Calculated properties

Calculations on ZrTaSi (space group I4/mmm) (+3% shear strain between [001] and [100]) with HSE12 yield a theoretical band gap of 0.00 eV.

Calculations on Mg3V2O8 (space group R-3m) with BLYP yield a theoretical band gap of 3.33 eV. In the lab, Mg3V2O8 (Cmce) shows an optical gap of 3.85 eV (fundamental absorption boundary, optical absorption).

Calculations on weberite-type La₃TaO₇ (space group Cmcm) (-1% uniaxial strain along [010]) with DFT (PBEsol) yield a theoretical band gap of 3.39 eV. In the lab, unstrained La3TaO7 (orthorhombic weberite, Cmcm) shows a band gap of 4.6 eV.

With DFT (PBEsol), we obtain for CuAu₂Zn₃ intermetallic (space group P4/mmm) a theoretical band gap of 0.00 eV.

Calculations on MgZnO2 (space group P4/mmm) (+3% uniaxial strain along [110]) with BEEF-vdW yield a theoretical band gap of 1.43 eV. Experimentally, Mg0.5Zn0.5O (alloy) has a band gap of 4.5 eV (film).

With B3PW91, we obtain for magnesium tin oxide (MgSnO₃) (space group R32) a theoretical band gap of 4.32 eV. Measurements on MgSnO3 (phase not stated) find an optical gap of 3.38 eV (film, direct allowed, spray-deposited from 1:1 Mg:Sn solution, annealed at 500 C, Tauc plot).

Calculations on Cu2ZnBr4 (space group P-42m) (at 4.5 GPa) with HSE06 hybrid DFT yield a theoretical band gap of 2.89 eV.

With HSE06 hybrid DFT, we obtain for iron nickel arsenide (FeNiAs) (space group P6̄2m) (remark: not the ground state) a theoretical band gap of 0.00 eV.

With HSE12, we obtain for NiCu₂Sn₂ intermetallic (space group P6̄m2) a theoretical band gap of 0.00 eV.

With DFT (PBEsol), we obtain for VZn₂Ga intermetallic (space group P4/mmm) a theoretical band gap of 0.00 eV.

Calculations on TiHfZr₂ intermetallic (space group P4/mmm) with PBEsol+SOC yield a theoretical band gap of 0.00 eV.

Calculations on Rh7Ga (space group Fm-3m) with HSEsol yield a theoretical band gap of 0.00 eV.

Calculations on W₂Al intermetallic (space group P3̄m1) with HSE06 hybrid DFT yield a theoretical band gap of 0.00 eV.

With HSE06 hybrid DFT, we obtain for zinc aluminum tin oxide (ZnAl₂SnO₆) (space group R3) a theoretical band gap of 4.54 eV.

Calculations on As1 Au2 Ca2 P1 (space group P3m1) (+5.4% shear strain between [0001] and [11-20]) with vdW-DF-cx yield a theoretical band gap of 0.00 eV.

With DD-RSH-CAM+SOC, we obtain for Ca2LaTaO6 (space group R-3) (at 10 GPa) a theoretical band gap of 6.67 eV.

Calculations on Cs1 H1 O1 (space group Cmc2₁) (on the lattice of RbHO) with DFT (PBEsol) yield a theoretical band gap of 3.59 eV.

With HISS+SOC, we obtain for wolframite InTaO4 (space group P2/c) a theoretical band gap of 6.33 eV.

Calculations on RbTlCu2I4 (space group I222) with r2SCAN0 yield a theoretical band gap of 4.63 eV.

With DFT (PBEsol), we obtain for calcium bismuth hafnium oxide (CaBi₂HfO₆) (space group R3) a theoretical band gap of 3.13 eV.

Calculations on RuGe (space group Pm-3m) with r2SCAN-L yield a theoretical band gap of 0.00 eV. Measurements on RuGe (B20 cubic, P213) find a band gap of 0.15 eV (ceramic, electrical resistivity).

Calculations on B2 TiRh with DFT (PBEsol) yield a theoretical band gap of 0.00 eV. Experiment gives TiRh (phase not stated) a band gap of 0 eV (a metal, no gap).

Calculations on S3 Se3 Sn2 Ti1 (space group R3) with PBEsol+DMFT yield a theoretical band gap of 0.00 eV.

Calculations on barium titanium sulfide (BaTiS₃) (space group C2/m) with HSEsol yield a theoretical band gap of 0.29 eV. In experiments on BaTiS3 (hexagonal, P63cm), the band gap is 0.3 eV (approximate value).

With HISS, we obtain for indium gallium antimonide (In₄Ga₃Sb₇) (space group R3m) a theoretical band gap of 0.37 eV.

Calculations on copper nickel boride (CuNi₅B₆) (space group Cm) with r2SCAN meta-GGA yield a theoretical band gap of 0.00 eV.

Calculations on Pt1 S2 Se2 Sn1 (space group C2/m) (+1.6% uniaxial strain along [001], other dimensions held) with HSE06+D3(BJ) yield a theoretical band gap of 0.88 eV.

Calculations on gallium aluminum nitride (Ga₃AlN₄) (space group I4̄2m) (+1.2% biaxial strain in the (001) plane) with HSE06 hybrid DFT yield a theoretical band gap of 3.50 eV. Experimentally, Al0.25Ga0.75N (alloy, amorphous) has an optical gap of 4.1 eV (film, from transmission cutoff near 300 nm, UV-visible transmission).

Calculations on Bi3 In4 Sb1 (space group P4̄3m) with r2SCAN meta-GGA yield a theoretical band gap of 0.00 eV.

Calculations on rock salt ScSe (-1% biaxial strain in the (001) plane) with DFT-LDA yield a theoretical band gap of 0.00 eV.

With r2SCAN+D3(BJ), we obtain for Ag2 Ga2 Se3 Te1 (space group R3m) a theoretical band gap of 0.00 eV.

Calculations on lead oxide (Pb₃O₄) (space group P2₁/c) (on the lattice of Sn3O4) with M06-HF yield a theoretical band gap of 8.75 eV. As measured, unstrained Pb3O4 (red lead, P42/mbc) has a band gap of 2.14 eV.